DFT results

Q: What does DFT-r2SCAN give for Ni2PdSi4 in R-3m?
A: The theoretical band gap is 0.0 eV.

Task: estimate the DFT-r2SCAN result for InAlO3 in P63/mmc.
Answer: electrons' distance to the next band at their edge 1.76 eV, holes' least distance to the next band, among the states near their edge 0.12 eV, hole mass in the lightest direction 1.20 mₑ, hole mass in the heaviest direction 3.06 mₑ, distance from the holes' edge to the other spin's 0.00 eV and holes' distance to the next band at their edge 0.53 eV

Q: What does r2SCAN+U give for cobalt dioxide (CoO2) in C2/m, No. 12?
A: The formation energy is -0.9 eV per atom.

Q: What does DFT-HSE06 give for Al3CaLiN4 in I4_1/a, No. 88?
A: The volume is 11 Å³ per atom.
In experiments on it, the volume is 11.13 Å³/atom (293 K, diffraction).